{"compound": "PbSnSSe", "space_group": "C2, No. 5", "method": "PET-OMAD-S (machine-learned potential)", "volume per atom [Å3/atom]": 26.1}
{"compound": "CuTiO2", "space_group": "R-3m, No. 166", "method": "WC", "remark": "without LO-TO splitting", "ω_max(Γ) [cm⁻¹]": 682}
{"compound": "indium phosphide", "space_group": "R-3m, No. 166", "observed": "InP (F-43m): shear modulus = 34.3 GPa (isotropic average of measured elastic constants), Young's modulus = 89 GPa", "method": "GGA-PBEsol", "arithmetic mean of the Voigt and Reuss shear moduli [GPa]": 31.40, "Young's modulus (Voigt–Reuss–Hill average) [GPa]": 80.21, "elastic stiffness c11 [GPa]": 104.7, "elastic stiffness c12 [GPa]": 38.66, "elastic stiffness c13 [GPa]": 28.60}
{"compound": "thallium(I) iodide", "system": "freestanding sheet", "method": "rev-vdW-DF2", "E_vac − E_VBM [eV]": 5.36}
{"compound": "Cs2LiCo3F12", "space_group": "C2/m, No. 12", "method": "PBE+U", "formation energy [eV per atom]": -2.60}
{"compound": "GaAl4As5", "space_group": "Imm2, No. 44", "system": "-0.5% uniaxial strain along [001]", "method": "LDA", "volume per atom [Å3/atom]": 22.4}
{"compound": "Sn3Ge3N8", "space_group": "R3, No. 146", "method": "GGA-PBE", "volume per atom [Å3/atom]": 13.5}
{"compound": "Si5C4Ge", "space_group": "Imm2, No. 44", "method": "SCAN", "remark": "doubtful: it includes the strain energy of another functional's geometry", "formation energy [eV per atom]": -0.02}
{"compound": "cubic perovskite BaFeO3", "system": "-0.5% biaxial strain in the (001) plane", "observed": "unstrained BaFeO3 (cubic perovskite, Pm-3m): saturation moment per atom = 0.7 μB (powder, in a saturating field, magnetisation)", "method": "GGA-PBE", "magnetic moment per atom [μ_B/atom]": 0.70}
{"compound": "Ga3AlN4", "space_group": "Pm, No. 6", "system": "-2.25% biaxial strain in the (001) plane", "method": "PET-MAD-S 1.6 (machine-learned potential)", "volume per atom [Å3/atom]": 10.8}
{"compound": "LiLa2RuO6", "space_group": "P21/c", "observed": "a = 5.553, b = 5.601 Å (295 K, powder X-ray diffraction, on the paper's own axes)", "method": "GGA-PBE", "remark": "not the ground state", "a [Å]": 5.561, "lattice parameter b [Å]": 5.779, "lattice parameter c [Å]": 9.621, "mass density [g cm⁻³]": 6.330, "mean nearest-neighbour distance [Å]": 2.071, "lattice angle β of the conventional cell [degrees]": 125.2}
{"compound": "zinc blende cadmium sulphide", "space_group": "F-43m, No. 216", "observed": "CdS (P63mc): shear modulus = 15 GPa; CdS (hexagonal, P63mc): Young's modulus = 42 GPa (293 K, polycrystal average from single-crystal data)", "method": "GGA-PBEsol", "arithmetic mean of the Voigt and Reuss shear moduli [GPa]": 17.83, "Young's modulus (Voigt–Reuss–Hill average) [GPa]": 48.83, "elastic stiffness c11 [GPa]": 75.33, "elastic stiffness c12 [GPa]": 55.69, "elastic stiffness c44 [GPa]": 26.57}